Na2LiScCl6 (space group Fm-3m) was studied in GGA-PBE, where its average volume per atom equals 24.8 A^3/atom. anti-Ruddlesden–Popper Ca4As2O was studied in r²SCAN+D3(BJ), where its average volume per atom equals 22.3 A^3/atom. trigonal Mg3Zn5S7Se (space group P3m1) ((11-20) biaxial strain, ε = -2%) was studied in GGA-PBEsol, where its average volume per atom equals 20.4 A^3/atom. cubic Ba2HgTeO6 (space group Fm-3m) was studied in GGA-PBEsol, where its average volume per atom equals 15.1 A^3/atom. Within PET-OMAD-S (machine-learned potential), CdSiN2 (space group P3m1) (at 10 GPa) is found to have an average volume per atom of 11.4 A^3/atom. Within PET-OMat-S (machine-learned potential), trigonal Cs4PtPdC4 (space group P-3m1) is found to have an average volume per atom of 30.2 A^3/atom. hexagonal Sm10CrZn3 (space group P6_3/mmc) was studied in GGA-PBE, where its average volume per atom equals 28.2 A^3/atom. trigonal ordered InP0.25Sb0.75 (space group P3m1) ((0001) biaxial strain, ε = -0.8%) was studied in PET-OMAD-S (machine-learned potential), where its average volume per atom equals 31.8 A^3/atom. orthorhombic PbSnSbH (space group Amm2) was studied in DFT-LDA, where its average volume per atom equals 22.4 A^3/atom. Within PET-OMAD-S (machine-learned potential), tetragonal ordered Hf0.5Zr0.5C (space group P4/mmm) (-3% axial strain in the [100] direction) is found to have an average volume per atom of 12.3 A^3/atom. hematite (Fe2O3) ((0001) biaxial strain, ε = +3%) was studied in rigid-ion Morse (force field), where its average volume per atom equals 9.8 A^3/atom. Experiment gives unstrained Fe2O3 (R-3c) a volume of 10.06 Å³/atom (diffraction). orthorhombic Al4P2AsSb (space group Pmm2) was studied in PET-MAD-S 1.6 (machine-learned potential), where its average volume per atom equals 23.2 A^3/atom. hexagonal Cs3AgO (space group P6_3/mmc) ((10-10) biaxial strain, ε = -2%) was studied in DFT-LDA, where its average volume per atom equals 34.2 A^3/atom. Within r²SCAN+rVV10, Sb2SSeTe (space group R3m) (-2.25% biaxial strain in the (0001) plane) is found to have an average volume per atom of 27.3 A^3/atom. rhombohedral Ga3B2As4Sb (space group R3m) ((0001) biaxial strain, ε = -1%) was studied in GGA-PBE, where its average volume per atom equals 20.5 A^3/atom. Within Stillinger-Weber (force field), zinc-blende CdSe (space group F-43m) (at 4 GPa) is found to have an average volume per atom of 25.9 A^3/atom. Measurements on CdSe (P63mc) at ambient pressure find a volume of 28.05 Å³/atom (diffraction). NiAs-type MgS (space group P6_3/mmc) was studied in GGA-PBEsol, where its average volume per atom equals 17.5 A^3/atom. Experimentally, MgS (Fm-3m) has a volume of 17.61 Å³/atom (diffraction). tetragonal NaBaHfBiO6 (space group I-4m2) was studied in SevenNet-0 (machine-learned potential), where its average volume per atom equals 14.8 A^3/atom. Co2NiSi6 (space group P-3m1) (-1.2% biaxial strain in the (0001) plane) was studied in GFN1-xTB (tight binding), where its average volume per atom equals 13.8 A^3/atom. Within DFT-LDA, cubic perovskite YAlO3 (space group Pm-3m) (at 10 GPa) is found to have an average volume per atom of 9.3 A^3/atom. Measurements on YAlO3 (P63/mmc) at ambient pressure find a volume of 12.34 Å³/atom (diffraction). Within GGA-PBE, Cs2SnI6 double perovskite (-0.75% axial strain in the [111] direction) is found to have an average volume per atom of 48.4 A^3/atom. Experimentally, unstrained Cs2SnI6 (Fm-3m) has a volume of 43.67 Å³/atom (293 K, diffraction). Within r²SCAN+SOC, trigonal ordered Ga0.5Al0.5P (space group P3m1) is found to have an average volume per atom of 20.4 A^3/atom. NaInZr2O6 (space group P4/mmm) was studied in GGA-PBEsol, where its average volume per atom equals 13.5 A^3/atom. Within PET-MAD-S 1.6 (machine-learned potential), 10H-SiC (space group P3m1) (+2.4% axial strain in the [1-100] direction) is found to have an average volume per atom of 10.5 A^3/atom. In experiments on unstrained SiC (P3m1), the volume is 10.34 Å³/atom (diffraction).